- Pb₂ZrNbO₆ in P4mm, (001) in-plane biaxial strain of +2.4%: r2SCAN lattice constant a 5.941 Å, lattice constant c 4.134 Å, density 7.905 g/cm³, mean distance to the nearest neighbour 2.104 Å, shortest distance from Pb to its first shell of neighbours 2.554 Å, longest distance from Pb to its first shell of neighbours 2.554 Å
- Ti4Cr2AlSn in R-3m, on the lattice of Ti4Mo2AlSn: vdW-DF-C09 (remark: doubtful) density of states within about 0.2 eV of the Fermi level 0.545 states/eV per atom
- rock-salt sodium fluoride in Fm-3m: r2SCAN melting point 1303 K; vs expt.: melting point = 996 °C, or 1269 K (villiaumite)
- Si (silicon) in Ia-3, (001) in-plane biaxial strain of -1.5%: LDA volume 17.3 Å³/atom; vs expt.: unstrained Si (Ia-3): volume = 18.26 Å³/atom (diffraction)
- Mo3Al8 in C2/m, -1% uniaxial strain along [010]: r2SCAN volume 14.8 Å³/atom
- Sc2Cr3Si5 in Ibam: PBE lattice constant a 9.210 Å, lattice constant b 12.23 Å, lattice constant c 5.242 Å
- Au₄AlGa₃O₈ in P-3m1: MACE-MPA-0 (machine-learned potential) (remark: without LO-TO splitting) top optical phonon 615 cm-1
- Nb₄WCN₄ in P3m1: PBEsol volume 10.6 Å³/atom